First-principles data

| crystal | symmetry | method | remark | result | measured |
|---|---|---|---|---|---|
| trigonal Te | P3121 | r2SCAN+D4 | - | c$_{33}$ 68.87 GPa; c$_{44}$ 30.49 GPa; Poisson's ratio (Voigt–Reuss–Hill average) 0.218; aggregate compressional wave velocity V$_P$ 2.598 km/s; v$_t$ (polycrystal) 1.560 km/s; θ$_D$ from elastic constants 157.6 K | C33 71.7 GPa (trigonal, single crystal, 298 K), C44 31.3 GPa (single crystal, 295 K, sound velocity), Poisson's ratio 0.33 (hexagonal), longitudinal speed of sound 2610 m/s, or 2.61 km/s (hexagonal, 293 K), transverse speed of sound 1.41 km/s (polycrystal, 98% dense, ultrasonic pulse-echo), Debye temperature 153 K (low temperature limit) |
| corundum-type In$_2$S$_3$ | - | DFT (PBE) | - | c$_{33}$ 103.0 GPa; c$_{44}$ 17.68 GPa | - |
| brucite-type H$_2$MnO$_2$ | - | rev-vdW-DF2 | not the ground state | c$_{33}$ 59.30 GPa; c$_{44}$ 23.69 GPa; maximum local spin moment 4.501 μ_B; Poisson's ratio (Voigt–Reuss–Hill average) 0.254 | ordered moment 4.95 μB (powder, for Mn, low-temperature magnetic structure determination) |
| HgSSeZn | P3m1 | DFT (PBEsol) | - | c$_{33}$ 114.0 GPa; c$_{44}$ 17.68 GPa; Poisson's ratio (Voigt–Reuss–Hill average) 0.349; aggregate compressional wave velocity V$_P$ 3.698 km/s; v$_t$ (polycrystal) 1.781 km/s; θ$_D$ from elastic constants 207.0 K | - |
| NiRu$_2$ | P6$_3$/mmc | DFT (PBEsol) | - | c$_{33}$ 529.7 GPa; c$_{44}$ 111.8 GPa; Poisson's ratio (Voigt–Reuss–Hill average) 0.301; aggregate compressional wave velocity V$_P$ 6.459 km/s; v$_t$ (polycrystal) 3.446 km/s; θ$_D$ from elastic constants 493.8 K | - |
| HfS$_4$Sn | P-3m1 | PBE+D3(BJ) | - | c$_{33}$ 36.20 GPa; c$_{44}$ 10.59 GPa | - |
| Pb$_7$S$_4$Se$_3$ | R-3m | DFT (PBE) | - | c$_{33}$ 76.73 GPa; c$_{44}$ 42.65 GPa; Poisson's ratio (Voigt–Reuss–Hill average) 0.252; aggregate compressional wave velocity V$_P$ 3.448 km/s; v$_t$ (polycrystal) 1.986 km/s; θ$_D$ from elastic constants 215.5 K | - |
| BaO$_6$SrZr$_2$ | P4/mmm | DFT (PBEsol) | - | c$_{33}$ 331.8 GPa; c$_{44}$ 77.52 GPa | - |
| C$_4$Si$_3$Ta | P3m1 | GFN1-xTB (tight binding) | - | c$_{33}$ 368.2 GPa; c$_{44}$ 63.95 GPa | - |
| wurtzite CdTe | - | DFT (PBEsol) | - | c$_{33}$ 71.24 GPa; c$_{44}$ 11.80 GPa; Poisson's ratio (Voigt–Reuss–Hill average) 0.351; aggregate compressional wave velocity V$_P$ 3.217 km/s; v$_t$ (polycrystal) 1.540 km/s; θ$_D$ from elastic constants 158.8 K | CdTe (F-43m): Debye temperature 162.7 K (single crystal, from elastic constants); CdTe (zincblende, F-43m): Poisson's ratio 0.41, longitudinal speed of sound 3.4 km/s (300 K), transverse speed of sound 1.7 km/s (300 K) |
| ordered Ga$_{0.5}$In$_{0.5}$N | R-3m | DFT (PBEsol) | - | c$_{33}$ 413.9 GPa; c$_{44}$ 107.5 GPa; Poisson's ratio (Voigt–Reuss–Hill average) 0.302; aggregate compressional wave velocity V$_P$ 6.319 km/s; v$_t$ (polycrystal) 3.365 km/s; θ$_D$ from elastic constants 503.6 K | - |
| ScAl3O6 | R3 | r2SCAN meta-GGA | - | c$_{33}$ 380.8 GPa; c$_{44}$ 122.6 GPa; Poisson's ratio (Voigt–Reuss–Hill average) 0.265; aggregate compressional wave velocity V$_P$ 9.980 km/s; v$_t$ (polycrystal) 5.647 km/s; θ$_D$ from elastic constants 892.0 K | - |